Simulation summary

| Crystal | Space group | Case | Theory | Remark | Result | observed |
|---|---|---|---|---|---|---|
| tetragonal GeZrO₃ | I4/m, #87 | at 1.5 GPa | DFT (LDA) | - | average electron effective mass 0.42 m0 | - |
| hexagonal Ga₆Co₆Mg | P6/mmm, #191 | - | DFT-PBE | - | maximum atom-resolved spin moment 0.690 Bohr magnetons | - |
| monoclinic GeSiN₂O | Cm, #8 | -3% [100] uniaxial strain | PBE+D3 | doubtful | directionally averaged hole effective mass (harmonic mean) 3.439 m0 | - |
| monoclinic B₂Al₂N₃P | Pm, #6 | - | DFT-PBEsol | - | aggregate shear-wave velocity VS 5.895 km/s; elastic-constant Debye temperature TD 914.7 K | - |
| perovskite CoSrO₃ | - | -3% biaxial strain in (001), no Poisson relaxation | rSCAN | - | density of electronic states g(E) within roughly 0.2 eV on either side of the Fermi level 0.567 states/eV per atom; spin polarization around the Fermi energy -72.80 %; maximum atom-resolved spin moment 2.068 Bohr magnetons; total energy per atom referenced to zero strain 26.14 meV/atom; average in-plane stress (tensile positive) -13.90 GPa | CoSrO3 (cubic perovskite, Pm-3m): ordered moment 2.5 μB (single crystal, for Co, high-pressure synthesis) |
| trigonal CrW₃NbN₅ | P3m1, #156 | - | DFT (LDA) | - | density of electronic states g(E) within roughly 0.2 eV on either side of the Fermi level 0.568 states/eV per atom | - |
| NbW2RuO8 | Cmmm | - | DFT-PBE | - | volume 11 Å3/atom | - |
| rhombohedral Pb₂Si₃C₄Ge | R3m, #160 | - | rev-vdW-DF2 | - | density of electronic states g(E) within roughly 0.2 eV on either side of the Fermi level 0.162 states/eV per atom | - |
| Bi2CuSn | Pm | - | PET-MAD-S 1.6 (machine-learned potential) | without LO-TO splitting | maximum zone-center phonon frequency (no LO-TO splitting) 148 cm^-1 | - |
| orthorhombic Ni₃CoGe₂Si₂ | Pmm2, #25 | -2.4% [010] uniaxial strain | DFT-r2SCAN | - | density of electronic states g(E) within roughly 0.4 eV on either side of the Fermi level 0.350 states/eV per atom; uniaxial stress (+ tensile, − compressive) -0.096 GPa | - |
| hexagonal ZrSiC₂ | P6₃mc, #186 | - | PW91 | - | directionally averaged hole effective mass (harmonic mean) 0.242 m0 | - |
| monoclinic GaAlSc₄N₆ | C2/m, #12 | biaxial ε∥ = +1.6%, (001) plane | DFT-PBEsol | - | volume 11 Å3/atom | - |
| cubic BiBa₂ScO₆ | Fm3̄m, #225 | P4/mmm ordered phase, 100% dissimilar pairs | AM05 | doubtful | average electron effective mass 0.53 m0 | - |
| In2SeS | P-6m2 | - | DFT (LDA) | - | elastic stiffness constant C13 14.79 GPa; elastic stiffness constant C33 39.23 GPa; elastic stiffness constant C44 9.32 GPa; Voigt-Reuss-Hill Poisson ratio ν_VRH 0.282 | - |
| tetragonal Y₂AsPS₈ | I4̄m2, #119 | - | LAK | - | volume 25 Å3/atom | - |
| rhombohedral CdGaInO₄ | R3m, #160 | in the InGaZnO₄ lattice | DFT-PBEsol | - | calculated Eg (direct) 1.052 eV | - |
| tetragonal ordered W₀.₇₅Mo₀.₂₅O₃ | I4mm, #107 | biaxial ε∥ = +0.75%, (100) plane | DFT-r2SCAN | - | calculated Eg 0.7 eV | - |
| NaCl-type HfB | - | - | PET-OMat-S (machine-learned potential) | - | volume 14 Å3/atom | - |
| Ba2Ti2N3F3 | Cm | - | DFT-PBE | doubtful | density of electronic states g(E) within roughly 0.2 eV on either side of the Fermi level 0.266 states/eV per atom | - |
| tetragonal BaSe₃ | P4̄2₁m, #113 | +2.25% biaxial strain in (001), no Poisson relaxation | HSE06@PBE | - | calculated Eg 1.8 eV | unstrained BaSe3 (P-421m): band gap 1.6 eV (powder, optical absorption edge) |
| orthorhombic InScYN₃ | Imm2, #44 | - | PET-OMat-S (machine-learned potential) | without LO-TO splitting | maximum zone-center phonon frequency (no LO-TO splitting) 519 cm^-1 | - |
| HfSiO4 | F-43m | - | HSE06@PBE | - | calculated Eg 6.4 eV | HfSiO4 (amorphous): band gap 6.0 eV |
| tetragonal ScMgKN₂ | P4̄m2, #115 | +0.8% [001] uniaxial strain | DFT-PBEsol | - | frequency of the lowest Γ-point optical mode (negative values denote imaginary frequencies) 50.51 cm^-1 | - |
| tetragonal HgMg₂SeTe₂ | I4̄m2, #119 | - | DFT-HSE06 | - | calculated Eg (direct) 1.596 eV | - |
| Bi2Sb2SeTe5 | R3m | -1.5% biaxial strain in the (0001) plane | PBE+D3(BJ) | doubtful: the gap is so narrow that the bands may be crossed or inverted | calculated Eg 0.1 eV | - |
| hexagonal WS₃ | P6/mmm, #191 | - | rev-vdW-DF2 | - | density of electronic states g(E) within roughly 0.4 eV on either side of the Fermi level 0.556 states/eV per atom | - |
| rhombohedral CsGeI₃ | - | - | HSE06@PBE | - | calculated Eg (direct) 1.050 eV | band gap 1.6 eV |
| tetragonal GeFe₂O₄ | I4̄2m, #121 | - | AM05 | not the ground state; doubtful: it relaxed to a cell whose proportions differ from the given one's by over 8% | formation energy per atom -1.0 eV per atom | - |
| trigonal SnHfSe₂Te₂ | P3m1, #156 | - | rev-vdW-DF2 | - | calculated Eg 0.0 eV | - |
| GaAl4P5 | R3m | - | DFT-PBEsol | - | frequency of the lowest Γ-point optical mode (negative values denote imaginary frequencies) 63.13 cm^-1; average high-frequency dielectric constant 8.739; orientationally averaged refractive index in the long-wavelength limit 2.956; refractive index difference ne − no -0.009 | - |
| hexagonal TaSiC₂ | P6₃mc, #186 | - | DFT-PBE | - | density of electronic states g(E) within roughly 0.4 eV on either side of the Fermi level 0.275 states/eV per atom | - |
| hexagonal SnGaMn₆ | P6̄m2, #187 | ferromagnetic (0001) planes stacked antiferromagnetically | AM05 | - | density of electronic states g(E) within roughly 0.2 eV on either side of the Fermi level 0.809 states/eV per atom; spin polarization around the Fermi energy -8.04 %; maximum atom-resolved spin moment 1.954 Bohr magnetons | - |